DFT results

## C<sub>16</sub>H<sub>10</sub>ZnN<sub>4</sub>O<sub>2</sub> (P-1), +2.4% axial strain along [100] at fixed cross-section
RS-DDH results
calculated minimum vertical band gap: 4.689 eV

## ordered Sn<sub>0.5</sub>Ge<sub>0.5</sub>S<sub>2</sub> (P-42c), with the lattice vectors of SnGeSe<sub>4</sub>
r²SCAN0 results
calculated minimum vertical band gap: 3.241 eV

## Cl<sub>10</sub>H<sub>6</sub>Pb<sub>4</sub>Si<sub>4</sub> (P-1), P = 1.5 GPa
r²SCAN+D3(BJ) results
calculated minimum vertical band gap: 2.162 eV

## Hg<sub>3</sub>PbTe<sub>4</sub> (R3m)
LAK results
calculated minimum vertical band gap: 0.245 eV

## 4H-CSi
GFN1-xTB (tight binding) results
calculated minimum vertical band gap: 3.118 eV
measured: CSi (3C, F-43m): smallest direct gap 6.0 eV (298 K)

## Al<sub>3</sub>GaN<sub>7</sub>Sc<sub>3</sub> (R3m), +2% strain applied along the [1-100] axis
HSE06 hybrid DFT results
calculated minimum vertical band gap: 3.106 eV

## CIN (Pmmn)
evGW@r²SCAN results
calculated minimum vertical band gap: 8.352 eV

## C<sub>8</sub>H<sub>7</sub>BrO<sub>2</sub>Ru (P-1)
HSE06+D3(BJ) results
calculated minimum vertical band gap: 3.760 eV

## ordered In<sub>0.2</sub>Ga<sub>0.2</sub>Al<sub>0.6</sub>Sb (Cm), (001) plane strained biaxially by +0.8%
r²SCAN+rVV10 results
calculated minimum vertical band gap: 1.011 eV

## CaIn2S4 (I422)
PBEsol0 results
calculated minimum vertical band gap: 3.807 eV
measured: CaIn2S4 (Fd-3m): optical gap 2.03 eV (powder, direct, hydrothermal microspheres, UV-Vis DRS Tauc plot)

## β-MgMoO<sub>4</sub>, +4.5% strain applied along the [100] axis
DFT-LDA results
calculated minimum vertical band gap: 3.642 eV
measured: unstrained MgMoO4 (C2/m): band gap 4.97 eV (single crystal, optical absorption edge)

## BiMn<sub>2</sub>Na<sub>3</sub>O<sub>6</sub> (C2/m), P = 10 GPa
r²SCAN-L results
calculated minimum vertical band gap: 1.240 eV